HSE06 run on Li2ZrO3 (Cmmm, orthorhombic) finished: calculated band gap E_g = 5.12 eV [expt.: Li2ZrO3 (C2/c): smallest direct gap = 5.5 eV (powder, UV-vis diffuse reflectance)]
r2SCAN+rVV10 run on δ-BiB3O6 finished: magnetic moment per atom = 0.00 μB/atom
r2SCAN run on MgTa2N3 (P6_3/mcm, hexagonal), interstitial H (H(i)) finished: H binding energy (one added atom) = -1.30 eV, effective volume of one added hydrogen atom = 2.9 Å^3, Δμ_tot of the cell upon incorporation of a single H atom = 0.00 μB
HSE06 run on LiLa3SiS7 (P63) finished: formation energy = -1.97 eV per atom
r2SCAN run on Ca2RhH6 (Fm-3m, cubic), (331) facet finished: surface energy γ = 0.78 J m-2
r2SCAN run on HfTa2Fe2CuInSb2 (Imm2, orthorhombic) finished: magnetic moment per atom = 0.00 μB/atom
r2SCAN+D4 run on GaTeI (Pnnm, orthorhombic), (010) facet finished: surface energy γ = 0.09 J m-2
r2SCAN run on MgCu6Ga6 (Immm, orthorhombic) finished: magnetic moment per atom = 0.00 μB/atom
r2SCAN run on SrLa3Al4O12 (R-3m, rhombohedral), neutral O vacancy (V(O)) finished: net moment change per monovacancy (ΔM_vac) = 0.00 μB
r2SCAN+rVV10 run on KB2C4N (P1, triclinic) finished: atomic volume = 12.8 Å^3/atom
r2SCAN run on Sc4ZrNb3Al6 (P6mm, hexagonal) finished: average energy of a set of vacancies = 2.31 eV
r2SCAN run on Sc2CoNi2Si (Cmcm, orthorhombic) finished: formation energy = -0.65 eV per atom